Calculated properties

crystal, symmetry, case, method, remark, result, lab value
Nb2CP2, No. 12, -, r2SCAN+D3(BJ), -, formation energy -0.59 eV/atom, -
magnesium iridium silicide (Mg2IrSi2), No. 127, -, PBEsol, -, density of states within about 0.2 eV of the Fermi level 0.158 states/eV per atom, -
RbSrMgIn intermetallic, No. 216, -, PBEsol, without LO-TO splitting, highest zone-center phonon 133 cm-1, -
ordered Ir3Si0.5Ge0.5, No. 121, -, PBEsol, -, density of states within about 0.4 eV of the Fermi level 0.603 states/eV per atom; shear modulus (Hill average) 126.2 GPa; Young's modulus (Hill average) 334.8 GPa; highest zone-centre vibration of the computed cell 417.7 cm⁻¹; energy of mixing from Ir3Si and Ir3Ge in the I4/mcm structure 2.667 meV/atom; Poisson's ratio (Hill average) 0.327, -
LiGeAs, No. 166, -, r2SCAN+rVV10, -, formation energy -0.29 eV/atom, -
Fe2CoPd2Ni intermetallic, No. 99, -, MS1, -, density of states within about 0.2 eV of the Fermi level 0.748 states/eV per atom; spin polarisation near the Fermi level -56.30 %; largest spin moment on one atom 3.115 μB, -
vanadium hafnium tungsten carbide (VHf2WC4), No. 47, -, MACE-MPA-0 (machine-learned potential), -, bulk modulus 299 GPa, -
SnGe3Si6, Imm2, +1.5% biaxial strain in the (100) plane, HSE06, -, computed band gap 0.54 eV, -
Al2Au2SeS3, No. 8, -, WC, doubtful: it includes the strain energy of another functional's geometry, formation energy -0.57 eV/atom, -
Zn5S2Se2Te, No. 44, -, r2SCAN+rVV10, doubtful, hole mass (harmonic mean over directions) 0.346 m_e, -
manganese monogermanide, No. 198, -, r2SCAN, -, magnetic moment 1.26 μB/atom, "saturation moment per atom = 1 μB (cubic B20 (FeSi type), ceramic, high-field magnetisation)"
Rb2SCl6, No. 225, -, r2SCAN+D4, -, computed smallest direct gap 2.496 eV, -
Cd2Hg4Se5S, Cm, -, Stillinger-Weber (force field), -, transverse speed of sound in a polycrystal 1.792 km/s; elastic Debye temperature 197.7 K, -
GaMg2AsN4, No. 31, -, PET-MAD-S 1.6 (machine-learned potential), -, shear modulus (Hill average) 84.49 GPa; Young's modulus (Hill average) 213.3 GPa; highest zone-centre vibration of the computed cell 793.7 cm⁻¹; Poisson's ratio (Hill average) 0.262; longitudinal speed of sound in a polycrystal 7.731 km/s; transverse speed of sound in a polycrystal 4.389 km/s, -
tin cadmium selenide (SnCd4Se5), No. 82, -, PBEsol, -, volume 29.8 Å³/atom, -
Hg4Mg2Se5S, No. 8, -, rSCAN, -, hole mass (harmonic mean over directions) 0.171 m_e, -
Ga2In3N4As, No. 160, -, r2SCAN+SOC, -, volume 16.0 Å³/atom, -
Si3Ge, Fm-3m, on the lattice of Ga3Ge, HSE03, "doubtful: the k-mesh, or the interpolation on it, may be too coarse", density of states within about 0.2 eV of the Fermi level 0.525 states/eV per atom; mean Fermi velocity 13.44 10⁵ m/s, -
Al3InN3P, No. 6, -1.5% biaxial strain in the (001) plane, rMGGAC, -, computed band gap 0.50 eV, -
Rh2LaB2O, No. 139, -, PBEsol, without LO-TO splitting, highest zone-center phonon 666 cm-1, -
SnCa8GeP2, No. 139, -, HSE06, -, computed band gap 0.00 eV, -
Na2AgBi, Cmcm, -, PBEsol, -, density 5.631 g/cm³; mean distance to the nearest neighbour 2.994 Å; lattice constant a 9.406 Å; lattice constant b 7.902 Å; lattice constant c 5.759 Å; mean distance from the Ag site to its 4 nearest neighbours 2.829 Å, -
Zn2Mg3S3Se2, No. 160, "-2.25% uniaxial strain along [1-100], other dimensions held", PBEsol, -, "energy relative to the unstrained cell 3.489 meV/atom; uniaxial stress, positive in tension -2.222 GPa", -
SrBa2Zn2Ga2 intermetallic, No. 166, -, HSE06, -, computed band gap 0.00 eV, -
Ca3MgPBiI2, No. 6, -, r2SCAN, without LO-TO splitting, highest zone-center phonon 283 cm-1, -
TlBiS2, R3m, -, DD-r2SCANH, -, computed smallest direct gap 1.203 eV, TlBiS2 (R-3m): band gap = 0.4 eV
Ag2CaGeS4, No. 23, +1.5% uniaxial strain along [100], AM05, -, "energy relative to the unstrained cell 0.760 meV/atom; uniaxial stress, positive in tension 0.748 GPa", -
CoPd3Ni8 intermetallic, No. 12, -, PET-OMat-S (machine-learned potential), -, volume 12.0 Å³/atom, -
TiPt2Cu, I4/mmm, -, HSE06, -, computed band gap 0.00 eV, -
Hg3Zn3S5Se, P3m1, -, PET-OMAD-S (machine-learned potential), -, formation energy -0.46 eV/atom, -
AlGaPN, No. 115, -, PET-OMAD-S (machine-learned potential), -, shear modulus (Hill average) 63.22 GPa; Young's modulus (Hill average) 161.1 GPa; elastic constant C11 224.7 GPa; elastic constant C12 43.52 GPa; elastic constant C13 91.02 GPa; elastic constant C33 169.2 GPa, -
strontium aluminum iron oxide (Sr2AlFeO6), No. 225, -, PET-OMat-S (machine-learned potential), not the ground state, volume 11.6 Å³/atom, -